Computed values

Re4S4Te3Se (R3m), +1% biaxial strain in the (0001) plane by LDA → electronic density of states near the Fermi level (within about 0.4 eV) 0.156 states/eV per atom, E_strain 2.196 meV atom⁻¹, mean biaxial stress (tension positive) 1.815 GPa
pyrochlore Lu₂V₂O₇ (Fd3̄m, cubic), at a pressure of 12 GPa by r2SCAN → electronic density of states near the Fermi level (within about 0.4 eV) 0.220 states/eV per atom, spin polarisation in the vicinity of the Fermi level 99.96 %, highest spin moment of any atom 0.870 μ_B [experiment: Lu2V2O7 (Fd-3m) at ambient pressure: ordered moment 0.95 μB (powder, for V, 5 K, SQUID saturation moment per V)]